Computed values

We ran sX-LDA on GaAl3N4 (P-4m2) (-3.6% biaxial strain in the (001) plane) and found that its calculated lowest direct bandgap is 4.493 eV. In the lab, Al0.75Ga0.25N (alloy, wurtzite, P63mc) shows a band gap of 5.25 eV (film, 300 K, deep-UV photoluminescence). When Ag₂InBSe₄ (#82) is calculated with mTASK, the calculated lowest direct bandgap is 1.745 eV. We ran hybrid DFT (HSE06) on sodium yttrium oxide (NaYO₂) (#194) (ε_[112̄0] = -2%, uniaxial) and found that its calculated lowest direct bandgap is 5.722 eV, its strain-induced change in total energy is 3.772 meV atom⁻¹ and its σ (uniaxial, tension positive) is -4.347 GPa. We ran hybrid DFT (HSE06) on Pb₃ZnSe₃Te (#160) and found that its calculated lowest direct bandgap is 1.051 eV. We ran HSE06+D3(BJ) on ordered Zr₀.₅Ti₀.₅S₂ (#164) ((0001)-plane biaxial strain: -2.25%, cell clamped out of plane) and found that its calculated lowest direct bandgap is 1.272 eV. We ran PBE0 on MgCd₂S₂Se (#119) and found that its calculated lowest direct bandgap is 3.030 eV. When WZ indium phosphide ((101̄0) biaxial strain, ε = -3%) is calculated with GW (G₀W₀@r²SCAN), the calculated lowest direct bandgap is 1.574 eV. Experimentally, InP (P63mc) has a band gap of 1.42 eV (nanostructure, 300 K, photoluminescence). We ran RS-DDH on pyrite-type magnesium peroxide ((001) biaxial strain, ε = -0.5%) and found that its calculated lowest direct bandgap is 8.333 eV. In experiments on MgO2 (Pa-3), the optical gap is 4.41 eV (nanostructure, UV-Vis absorption). We ran hybrid DFT (HSE06) on BaZnBO₃F (#174) ((112̄0) biaxial strain, ε = +2%) and found that its calculated lowest direct bandgap is 5.897 eV. When K2AgOBr (P4/mmm) is calculated with hybrid DFT (HSE06), the calculated lowest direct bandgap is 3.924 eV. We ran hybrid DFT (HSE06) on NaBa₄CuC₂O₁₀ (#121) (under 3 GPa pressure) and found that its calculated lowest direct bandgap is 3.597 eV. We ran DD-PBE0 on K₂MgH₃F (#71) (under 4.5 GPa pressure) and found that its calculated lowest direct bandgap is 6.976 eV. We ran HISS on ordered In₀.₅Al₀.₅P₀.₇₅Sb₀.₂₅ (#38) and found that its calculated lowest direct bandgap is 1.622 eV. We ran mTASK on CsTlIn2I4 (P2/m) (+0.5% uniaxial strain along [010]) and found that its calculated lowest direct bandgap is 4.020 eV. When ordered Sr₀.₅Ca₀.₅HfN₂ (#99) ((001)-plane biaxial strain: +1.6%, cell clamped out of plane) is calculated with DFT (LDA), the calculated lowest direct bandgap is 1.516 eV. We ran hybrid DFT (HSE06) on In2Al3P4Sb (R3m) and found that its calculated lowest direct bandgap is 1.259 eV.